Compound; Symmetry; System; Theory; Remark; Mean atomic volume [A^3/atom]; experiment
SrMnIn3; Pm-3m; -1% uniaxial strain along [001]; DFT (LDA); -; 24.3; -
Pd8CuAuIn6; #139; under uniaxial strain of -1.5% in the [100] direction; PET-OMat-S (machine-learned potential); -; 17.3; -
In3GaPAs3; #156; ε_biax = +0.75% in the (0001) plane; rMS-RPBEl; -; 27.3; -
CsGeBiCl6; #149; -; hybrid DFT (HSE06); -; 37.3; -
Ba2SrZr2HfO9; #164; -; DFT (PBEsol); -; 14.3; -
BaCaCu4O6; #11; -; DFT (PBEsol); -; 13.8; -
ZnMn4Se2Te3; #119; -; DFT (r2SCAN); -; 28.9; -
WMoSi3C5; #160; -; MACE-MPA-0 (machine-learned potential); -; 11.4; -
TiNbMo14; #65; -; DFT (r2SCAN); -; 15.8; -
CsCl-type LuZn; -; ε_biax = -0.8% in the (001) plane; rev-vdW-DF2; -; 20.6; unstrained LuZn (Pm-3m): volume 21.27 Å³/atom (diffraction)
Li2Ta2Se3S; P3m1; -; hybrid DFT (HSE06); -; 17.1; -
V6NO; R-3; -; hybrid DFT (HSE06); -; 11.0; -
stannite copper zinc germanium selenide; -; -; DFT (LDA); -; 20.9; volume 21.73 Å³/atom (diffraction)
La2CuP2O; #12; -; DFT (PBEsol); -; 19.4; -
In3Ga2As5; #5; ε_biax = +1.2% in the (100) plane; DFT (r2SCAN); -; 26.4; -
Li2HgSiSe4; #121; -; DFT (r2SCAN); -; 24.0; -
CaBi2TiO6; #146; -; hybrid DFT (HSE06); -; 14.2; -
Cd5SSeTe3; #160; -; DFT (PBEsol); -; 31.0; -
Tl2VSCl5; #107; -; BLYP; -; 29.7; -
Ni2Mo3O8; #186; ε_biax = -2% in the (0001) plane; DFT (PBEsol); doubtful: this method may have relaxed the cell to another structure than the given one; 10.8; -
calcium hexafluorotitanate; #225; -; DFT (PBEsol); -; 17.4; CaTiF6 (R-3m): volume 16.99 Å³/atom (diffraction)
Cs2CuIrCl6; Fm-3m; -; SevenNet-l3i5 (machine-learned potential); -; 25.4; -
Hf4Pd2AgAu5; #107; ordered, space group I4mm, 10% unlike pairs; DFT (r2SCAN); -; 17.8; -
MgIrRhAl; #216; -; DFT (LDA); -; 13.5; -
C9H7P3; #2; -; HSE06+D3; -; 14.0; -
InAl4PSb4; #160; -; MACE-MPA-0 (machine-learned potential); -; 28.9; -
Mn2Rh3P; #164; -; vdW-DF-C09; -; 13.2; -
selenium dioxide; #19; P = 1 GPa; HSE06+D3; -; 14.4; SeO2 (P42/mbc) at ambient pressure: volume 14.65 Å³/atom (173 K, diffraction)
Mg4HgO5; #12; -; AM05; -; 10.6; -
AlMoIrRh; #47; -; DFT (LDA); -; 14.0; -
Ti2S3Te; #156; P = 4 GPa; r2SCAN+D3(BJ); -; 19.3; -
cubic gallium nitride; -; under uniaxial strain of -1.6% in the [110] direction; PET-OMat-S+D3(BJ) (machine-learned potential); -; 11.4; unstrained GaN (P63mc): volume 11.52 Å³/atom (diffraction)